Calculated properties

When La₂O(110) in P4/mmm (5.1 Å film) is calculated with r2SCAN, the work function is 2.32 eV.
Experimentally, undoped Cu2ZnGeS4 (I-4) has a band gap of 2.25 eV (single crystal, spectroscopic ellipsometry at room temperature). When Zn-site Sn in kesterite copper zinc germanium sulfide in I4̄ (1 in 5) is calculated with HSE06, the calculated largest energy gap near the Fermi level is 1.337 eV and the calculated E_LUMO − E_HOMO is 1.337 eV.
When Ca₆AuZn₅ in Cmmm is calculated with PET-OMat-S (machine-learned potential), the formation energy per atom is -0.33 eV/atom.
When a neutral vacant O site (site 3 of 3) in CdZn₅O₆ in P31m (36-atom cell, from the pure elements) is calculated with PBEsol, the E_f is 3.45 eV.
When Hf substituting for Zr in ZrNb3C3 in R3m (1 in 4) is calculated with r2SCAN, the ΔE_sub is -0.07 eV.
When the (11-20) surface of RbIrTe2 in R-3m (10.3 Å film) is calculated with TASK, the electron affinity is 2.36 eV.
We ran PBEsol on a neutral vacant Cl site (8-fold site) in α-Y₂NCl₃ (24-atom cell, from the pure elements) (remark: doubtful) and found that its E_f is 4.24 eV.
When Ba₂GeTe₄ in P2₁/m is calculated with r2SCAN, the mass density is 5.234 g/cc, the avg. NN distance rNN is 2.849 angstrom, the a is 7.748 angstrom, the unit-cell parameter b is 7.704 angstrom, the unit-cell edge length c is 9.601 angstrom and the conventional unit-cell parameter β is 108.3 degrees.
We ran LDA on KYO₂(112̄0) in P6₃/mmc (8.6 Å film) and found that its electron affinity is 1.33 eV.
When Se substituting for S (next to 1 Cr and 2 Sb) in Sb2CrS6 in P-1 (1 in 24) is calculated with rVV10, the density of electronic states g(E) within roughly 0.4 eV on either side of the Fermi level is 0.354 states/eV per atom, the total spin magnetic moment of the cell is 9.005 μB and the maximum atom-resolved spin moment is 2.483 μB.
We ran r2SCAN on a neutral Hf-on-Nb antisite defect in Hf₅NbN₆ in R32 (48-atom cell) and found that its avg. 1NN radial relaxation around the defect (+ outward, − inward) is 0.008 angstrom and its largest displacement of a host atom is 0.020 angstrom.
When O-site P (site 6 of 6) in Lu₄Hf₃O₁₂ in P1̄ (1 in 24) is calculated with HSE06, the calculated largest energy gap near the Fermi level is 2.072 eV, the calculated E_LUMO − E_HOMO is 1.856 eV, the total spin magnetic moment of the cell is 1 μB and the maximum atom-resolved spin moment is 0.480 μB.